1. Si3GeO8 in C2: MACE-MPA-0 (machine-learned potential) cell volume per atom 15.7 A^3/atom
2. In6PN5 in P31m: DFT-r2SCAN cell volume per atom 17.0 A^3/atom
3. Nb3V3As2 in R32: DFT-PBEsol cell volume per atom 14.7 A^3/atom
4. hexagonal indium nitride: DFT-PBE cell volume per atom 16.1 A^3/atom; vs experiment: volume = 15.39 Å³/atom (diffraction)
5. low cristobalite (silica): non-SCC DFTB (tight binding) cell volume per atom 13.5 A^3/atom; vs experiment: volume = 14.27 Å³/atom (diffraction)
6. calcium hydride in Fm-3m: DFT-PBEsol cell volume per atom 12.9 A^3/atom; vs experiment: CaH2 (Pnma): volume = 11.98 Å³/atom (diffraction)
7. cubic cesium lead bromide: DFT-PBEsol cell volume per atom 40.5 A^3/atom; vs experiment: volume = 40.45 Å³/atom (diffraction)
8. β-Zn2V2O7 in C2/m: DFT-PBEsol cell volume per atom 12.0 A^3/atom; vs experiment: volume = 12.71 Å³/atom (diffraction)